At the PET-OMat-S (machine-learned potential) level, rhenium molybdenum oxide (ReMoO6) (P6/mmm) shows a cell volume per atom of 15.1 Å^3/atom.
At the GGA-PBE level, ordered Hf0.5Zr0.25Ti0.25O2 (Pmm2) shows a cell volume per atom of 11.0 Å^3/atom.
According to PET-MAD-S 1.6 (machine-learned potential), Pb2CaMoO6 (Fm-3m) has a cell volume per atom of 14.2 Å^3/atom.
At the GGA-PBEsol level, CoPdCuIn intermetallic (F-43m) (under 4 GPa) shows a cell volume per atom of 13.8 Å^3/atom.
According to r²SCAN, ordered Hf0.5Zr0.5N (P-3m1) (-1.5% [11-20] uniaxial strain) has a cell volume per atom of 11.7 Å^3/atom.
In experiments on unstrained NbN (P63/mmc), the volume is 10.55 Å³/atom (diffraction). According to PET-MAD-S 1.6 (machine-learned potential), anti-NiAs-type NbN (+0.8% [0001] uniaxial strain) has a cell volume per atom of 10.8 Å^3/atom.
According to GGA-PBE, Sc2Ni2N3Br3 (P-6m2) has a cell volume per atom of 16.9 Å^3/atom.
At the GGA-PBE level, ordered GeS0.5Te0.5 (Cm) (+1% equibiaxial strain in (001)) shows a cell volume per atom of 25.4 Å^3/atom.
According to PET-OMat-S (machine-learned potential), rutile-type RhO2 has a cell volume per atom of 10.6 Å^3/atom.
When WN (P-6m2) is measured, the volume is 10.23 Å³/atom (diffraction). At the PET-OMAD-S (machine-learned potential) level, tungsten nitride (WN) (P63/mmc) shows a cell volume per atom of 10.0 Å^3/atom.
At the GGA-PBE level, NiAs-type TiAs (-0.8% equibiaxial strain in (0001)) shows a cell volume per atom of 17.9 Å^3/atom.
In experiments on LaGa2 (P6/mmm), the volume is 23.71 Å³/atom (diffraction). At the revTPSS level, LaGa2 intermetallic (P6/mmm) shows a cell volume per atom of 23.1 Å^3/atom.
At the GGA-PBEsol level, sodium iridium oxide (Na4IrO4) (I4/m) (under 15 GPa) shows a cell volume per atom of 11.1 Å^3/atom.
Experimentally, Ru (P63/mmc) has a volume of 13.55 Å³/atom (diffraction). At the GGA-PBE level, face-centered cubic Ru shows a cell volume per atom of 13.9 Å^3/atom.
As measured, WP2 (Cmc21) has a volume of 14.64 Å³/atom (diffraction). According to RPBE, tungsten phosphide (WP2) (P63/mmc) has a cell volume per atom of 17.0 Å^3/atom.
As measured, unstrained BN (F-43m) has a volume of 5.91 Å³/atom (diffraction). At the non-SCC DFTB (tight binding) level, zinc-blende BN (+2.4% [110] uniaxial strain) shows a cell volume per atom of 6.5 Å^3/atom.
According to GGA-PBEsol, ordered W0.5Mo0.5O3 (Pmm2) has a cell volume per atom of 13.9 Å^3/atom.
At the PET-OMat-S (machine-learned potential) level, VNb2GeSi5 (I4mm) (at 6 GPa) shows a cell volume per atom of 14.0 Å^3/atom.
Experimentally, unstrained LaCuSTe (P21/c) has a volume of 23.46 Å³/atom (153 K, diffraction). At the r²SCAN level, LaCuSTe (P21/c) (-1.5% equibiaxial strain in (010)) shows a cell volume per atom of 23.2 Å^3/atom.
According to MACE-MPA-0 (machine-learned potential), cadmium cobalt oxide (CdCoO2) (P-4m2) (-1% [110] uniaxial strain) has a cell volume per atom of 14.4 Å^3/atom.
According to GGA-PBEsol, indium cobalt fluoride (InCoF4) (P-43m) has a cell volume per atom of 16.9 Å^3/atom.
At the GGA-PBE level, holmium vanadium carbide (HoVC4) (Pbam) shows a cell volume per atom of 9.4 Å^3/atom.
According to PET-OMAD-S+D3(BJ) (machine-learned potential), GeHf3O8 (P312) has a cell volume per atom of 26.2 Å^3/atom.
At the LDA level, molybdenum carbide (MoC2) (P6222) shows a cell volume per atom of 8.5 Å^3/atom.
According to r²SCAN, ordered InSb0.4As0.6 (C2) has a cell volume per atom of 31.0 Å^3/atom.
According to r2SCAN+rVV10, ordered In0.25Ga0.75Se (P3m1) (+1% equibiaxial strain in (0001)) has a cell volume per atom of 26.0 Å^3/atom.
At the GGA-PBE level, WMoN3F3 (Cm) shows a cell volume per atom of 15.9 Å^3/atom.
At the GGA-PBEsol level, HfCr (P-6m2) shows a cell volume per atom of 17.2 Å^3/atom.
According to LDA, yttrium silver titanium oxide (YAgTi2O6) (I-42m) has a cell volume per atom of 10.7 Å^3/atom.
According to MACE-MPA-0 (machine-learned potential), WSiGe (P3212) (+1.5% uniaxial strain along [0001]) has a cell volume per atom of 14.3 Å^3/atom.
According to rigid-ion Morse (force field), BaCaTi2O6 (Pmm2) (remark: doubtful: it relaxed to a cell whose proportions differ from the given one's by over 8%) has a cell volume per atom of 12.1 Å^3/atom.
At the MACE-MPA-0 (machine-learned potential) level, titanium iridium oxide (TiIrO4) (Cmmm) (+1% [001] uniaxial strain) shows a cell volume per atom of 11.1 Å^3/atom.